Calculated properties

Calculations on CsCrI3 (P63/mmc) with PBE yield a magnetic moment of 0.80 μ_B/atom. Calculations on GaBNSb (P3m1) ([11$\bar{2}$0]–[1$\bar{1}$00] shear strain: +1.8%) with PBEsol yield a D(E) averaged from about 0.2 eV below to about 0.2 eV above E$_F$ of 0.141 states/eV per atom, a strain energy of 1.210 meV atom⁻¹ and a shear component of the stress tensor of 1.343 GPa. Calculations on B2 NiMn (Pm-3m) (on the lattice of NiTi) with PBEsol yield a magnetic moment of 2.22 μ_B/atom. Calculations on BiAlO$_3$ (P6$_3$/mmc) with RPBE yield a mean atomic volume of 13.4 Å³ per atom. Calculations on Heusler MgNi$_2$In ((001) biaxial strain, ε = +0.75%) with PBE yield a ρ of 7.171 g/cm3, a mean nearest-neighbor separation of 2.682 Å, a minimum first-shell distance around In of 2.682 Å, a longest In–X distance (X = first-shell neighbor) of 2.682 Å and a strain along the (001) plane normal of -1.216 %. With MACE-MPA-0+D3(BJ) (machine-learned potential), we obtain for GaLuO$_3$ (R3c) a G$_H$ of 68.45 GPa, a Hill Young's modulus E$_H$ of 179.5 GPa, an elastic stiffness constant C$_{11}$ of 299.8 GPa, an elastic stiffness constant C$_{12}$ of 160.1 GPa, an elastic stiffness constant C$_{13}$ of 97.74 GPa and an elastic stiffness constant C$_{33}$ of 186.8 GPa. Calculations on SrSc$_2$ZrO$_6$ (R32) with revPBE (remark: doubtful: it includes the strain energy of another functional's geometry) yield a formation enthalpy of -3.06 eV atom⁻¹. Calculations on NaAg2SbS4 (I-42m) with PBE yield a unit-cell parameter a of 6.231 Å, a c-axis length of 10.72 Å, a ρ of 3.901 g/cm3, a mean nearest-neighbor separation of 2.489 Å, a minimum first-shell distance around Ag of 2.566 Å and a longest Ag–X distance (X = first-shell neighbor) of 2.566 Å. With MACE-MPA-0+D3(BJ) (machine-learned potential), we obtain for HfSi$_2$O$_6$ (C2) a formation enthalpy of -3.14 eV atom⁻¹. Calculations on a sheet of SnSSe with PBEsol yield a harmonic mean of the directional hole effective masses of 0.421 m₀. Calculations on Ag (Fm$\bar{3}$m) with EAM (force field) yield a mean atomic volume of 17.1 Å³ per atom. As measured, it has a volume of 17.06 Å³/atom (diffraction). Calculations on Ti$_3$N$_2$O$_3$ (Cm) ((010) biaxial strain, ε = -1%) with r2SCAN yield a theoretical energy gap of 1.98 eV. Calculations on Ru$_7$Co (Im$\bar{3}$m) (fixed Fe$_7$Co cell) with PBEsol yield a magnetic moment of 0.19 μ_B/atom. With HSE06, we obtain for SrMnO$_3$ (P6$_3$/mmc) (fixed BaMnO$_3$ cell) a highest spin magnetic moment among all atomic sites of 3.000 μB. Measurements on unstrained SrMnO3 (cubic, Pm-3m) find an ordered moment of 2.6 μB (for Mn, 77 K). With Stillinger-Weber (force field), we obtain for Cd$_4$HgTe$_5$ (P3m1) a mean atomic volume of 33.9 Å³ per atom. With r2SCAN, we obtain for LiBi (P4/mmm) (+2.4% uniaxial strain parallel to [100]) (remark: doubtful: the k-mesh, or the interpolation on it, may be too coarse) a mean atomic volume of 24.0 Å³ per atom.